With DFT (LDA), we obtain for an isolated sheet of GaS (gallium monosulfide) a calculated bandgap energy of 2.33 eV.

With DFT (r2SCAN), we obtain for W2O3Te3 (space group Cmm2) a calculated bandgap energy of 0.00 eV.

Measurements on CdS (P63mc) find a band gap of 2.5 eV (298 K). Calculations on CdS (cadmium monosulfide) (space group No. 194) with GW (G0W0@PBE) yield a calculated bandgap energy of 1.44 eV.

Measurements on Mn2P (P-62m) find a band gap of 0 eV (a metal, no gap). With DFT-PBE, we obtain for Mn2P (space group P-62m) a calculated bandgap energy of 0.00 eV.